Calculated properties

ordered ScIn0.5Ga0.5O3 (P-3m1), +3% uniaxial strain along [11-20]
functional: DFT-PBEsol
electron effective mass m*: 0.28 m₀

ordered Ge0.25Si0.75O2 (C2/m), +1% biaxial strain in the (100) plane
functional: DFT-PBEsol
electron effective mass m*: 0.42 m₀

SnGeSi10 (Cm), -2% biaxial strain in the (100) plane
functional: DFT-PBEsol
remark: doubtful: the gap is so narrow that the bands may be inverted
electron effective mass m*: 0.30 m₀

hexagonal ZnS
functional: WC
electron effective mass m*: 0.17 m₀
measured: electron mass 0.28 m_e (experimental value quoted from Madelung's 1992 compilation)

defect chalcopyrite ZnGa2Se4, +2% biaxial strain in the (001) plane
functional: DFT (LDA)
electron effective mass m*: 0.12 m₀

WMoO6 (Pmm2), +0.75% uniaxial strain along [001]
functional: DFT-PBEsol
remark: doubtful: the gap is so narrow that the bands may be inverted
electron effective mass m*: 0.22 m₀

InGaAl2N4 (P-42m)
functional: r2SCAN+D3(BJ)
electron effective mass m*: 0.23 m₀

SnSi5C6 (P3m1), at 3 GPa
functional: PW91
electron effective mass m*: 0.42 m₀

ZrTiCl8 (P2), +1% biaxial strain in the (001) plane
functional: DFT-r2SCAN
remark: doubtful
electron effective mass m*: 5.68 m₀

Ge2Y2Te5 (P-3m1), -1.5% uniaxial strain along [1-100]
functional: DFT (LDA)
electron effective mass m*: 0.60 m₀

CuIn5S4Se4 (Cmm2)
functional: RPBE
remark: doubtful: the gap is so narrow that the bands may be inverted
electron effective mass m*: 0.13 m₀

SnGeSi2O8 (Immm)
functional: DFT-PBEsol
electron effective mass m*: 0.30 m₀

ordered Cd0.25Zn0.75S0.5Se0.5 (P3m1), -3.6% biaxial strain in the (0001) plane, other dimensions held
functional: DFT (LDA)
electron effective mass m*: 0.09 m₀

chalcopyrite MgSiN2, +0.5% uniaxial strain along [001]
functional: revPBE
remark: doubtful: the differences between the cells may be largely numerical noise or rounding
electron effective mass m*: 0.42 m₀

InScO3 (P63/mmc)
functional: DFT-PBEsol
electron effective mass m*: 0.30 m₀

ordered AlSb0.8As0.2 (R3m)
functional: DFT-PBEsol
electron effective mass m*: 0.11 m₀

Sc2In3AlN6 (Amm2)
functional: DFT-PBEsol
electron effective mass m*: 0.19 m₀

Ba3WO6 (R-3)
functional: DFT-r2SCAN
electron effective mass m*: 1.04 m₀

In2AlAs3 (Cc), -2% biaxial strain in the (010) plane
functional: DFT-PBEsol
electron effective mass m*: 0.03 m₀

Cd3SiGe2N6 (C2/m)
functional: DFT-r2SCAN
electron effective mass m*: 0.15 m₀

stishovite (SiO2) (P42/mnm)
functional: DFT-PBEsol
electron effective mass m*: 0.44 m₀
measured: SiO2 (amorphous): electron mass 0.5 m_e (film, tunnelling effective mass, thermally grown thin oxide, Fowler-Nordheim tunnelling)

YSc2GaN4 (R3m)
functional: DFT-PBE
electron effective mass m*: 0.34 m₀

ordered W0.25Mo0.75Se2 (Pmm2), +1.5% biaxial strain in the (010) plane, other dimensions held
functional: r2SCAN+rVV10
electron effective mass m*: 0.70 m₀

RbAgIn2Br8 (P-1), at 1 GPa
functional: DFT-r2SCAN
electron effective mass m*: 0.40 m₀